Simulation summary

tetragonal CaHf<sub>2</sub>O<sub>6</sub>Sr (P4/mmm) by DFT-LDA (remark: doubtful) -> directionally averaged hole effective mass (harmonic mean) 1.206 m_e
rhombohedral NiPd (R-3m), +0.75% (0001) biaxial strain by GGA-PBE -> V/N 13.5 Å^3/atom
YTe2I2, sheet by r²SCAN (remark: doubtful) -> average electron effective mass 3.46 m_e
trigonal CN<sub>2</sub>Ti<sub>3</sub> (P-3m1), -0.8% (0001) biaxial strain by GGA-PBE -> strain perpendicular to the (0001) plane 0.480 %
rhombohedral GaO<sub>3</sub>Y (R3c) by MACE-MPA-0 (machine-learned potential) -> B<sub>0</sub> 122 GPa
AlF3 (Pm-3m) by r²SCAN -> theoretical bandgap energy 8.54 eV; vs observed: AlF3 (R-3c): band gap 11.0 eV (approximate value)
monoclinic GaHgSeTe (C2) by GGA-PBE -> mean distance between the Hg site and its first-shell neighbors 3.849 Å
hexagonal IrLi (P-6m2), [0001]–[11-20] shear strain: +6.75% by SevenNet-l3i5 (machine-learned potential) -> E(ε) − E(0) 3.294 meV/atom, stress in shear 1.103 GPa
orthorhombic Ba<sub>2</sub>O<sub>6</sub>TiZr (Amm2), [010]–[100] shear strain: +2.25% by rigid-ion Morse (force field) (remark: doubtful) -> E(ε) − E(0) 2.221 meV/atom, stress in shear 2.283 GPa
wurtzite AlN (P63mc), +2.4% biaxial strain in the (11-20) plane by PBE0@PBE -> theoretical minimum direct energy gap 5.870 eV; vs observed: unstrained AlN (hexagonal, P63mc): band gap 5.9 eV (293 K)
tetragonal Hf<sub>2</sub>NbO<sub>8</sub>Zr (P-4m2), [110] axis strained by +1.5%, remaining dimensions unchanged by MACE-MPA-0 (machine-learned potential) -> E(ε) − E(0) 3.657 meV/atom, uniaxial stress (+ tensile, − compressive) 6.809 GPa
trigonal MgPb<sub>2</sub>Se<sub>3</sub> (P-3m1) by GGA-PBE -> heat of formation -0.76 eV/atom
orthorhombic Al<sub>3</sub>N<sub>4</sub>Y (Cmmm), -1.5% (001) biaxial strain by PBE0@PBE -> theoretical bandgap energy 3.56 eV
orthorhombic Ga<sub>3</sub>N<sub>2</sub>P (Imm2) by GGA-PBE -> density ρ 5.160 g cm⁻³, mean NN distance 2.041 Å, a-axis length 3.438 Å, b lattice parameter 10.36 Å, lattice parameter c 4.848 Å, mean distance between the Ga site and its first-shell neighbors 2.017 Å
1T-PtSe2 (P-3m1) by PBE+D3(BJ) -> C33 60.98 GPa, C44 44.46 GPa; vs observed: PtSe2 (layered, P-3m1): C33 31.8 GPa (film, low-frequency Raman and coherent phonon spectroscopy)
rhombohedral AlBiO<sub>3</sub> (R3m), +1.2% (0001) biaxial strain by r²SCAN -> E(ε) − E(0) 3.489 meV/atom, avg. in-plane stress (+ = tension) 4.473 GPa
orthorhombic Hf<sub>3</sub>Se<sub>8</sub>Zr (Immm) by GGA-PBE (remark: doubtful: the gap is so narrow that the bands may be crossed or inverted) -> theoretical bandgap energy 0.05 eV
monoclinic S<sub>4</sub>Se<sub>4</sub>Sn<sub>3</sub>Ti (C2/m) by SevenNet-l3i5 (machine-learned potential) -> heat of formation -0.55 eV/atom
monoclinic AuInS<sub>3</sub> (Cc), keeping the AuGaS<sub>3</sub> lattice by HSE06@PBE (remark: doubtful: the step to a band edge, which was taken from another method's bands, may not hold here) -> theoretical bandgap energy 0.81 eV
montroydite (HgO) (Pnma) by PBE+D3(BJ) -> frequency of the lowest Γ-point optical mode (negative values denote imaginary frequencies) 35.41 cm⁻¹, ⟨ε<sub>∞</sub>⟩ 6.152
NTi by GGA-PBEsol -> electronic density of states near the Fermi level (within about 0.2 eV) 0.400 states/eV per atom, mean Fermi speed 7.391 10⁵ m/s
cubic InNi<sub>2</sub>Sn (Fm-3m), +2% (001) biaxial strain by PET-OMat-S (machine-learned potential) -> V/N 16.0 Å^3/atom
CaSnO2 (P4mm) by rev-vdW-DF2 -> average electron effective mass 0.39 m_e
Ag3Pd3Sn2 (Pmm2) by PET-OMat-S (machine-learned potential) (remark: without LO-TO splitting) -> ω<sub>max</sub>(Γ) 177 cm⁻¹